- ZrZnAg (I4mm): PET-OMAD-S (machine-learned potential) atomic volume 17 A^3/atom
- BaSrRu4P4 (Cmmm): HSE12+SOC atomic volume 19 A^3/atom
- SnSi4Ge2C (Pm), ε_biax = +1% in the (001) plane: HSE06 atomic volume 20 A^3/atom
- Cu2InCoSe4 (I-42m): HSE06 atomic volume 23 A^3/atom
- LiNb3O8 (C2/c): PBEsol atomic volume 11 A^3/atom [experiment: LiNb3O8 (P21/c): volume 11.39 Å³/atom (diffraction)]
- Mg3ZnO4 (P-6m2), uniaxially strained by +2% along [11-20]: rigid-ion Morse (force field) atomic volume 11 A^3/atom
- CsI2 (C2/m): PBEsol atomic volume 52 A^3/atom
- Sr2Li2HfSe5 (C2/m): HSE06 atomic volume 24 A^3/atom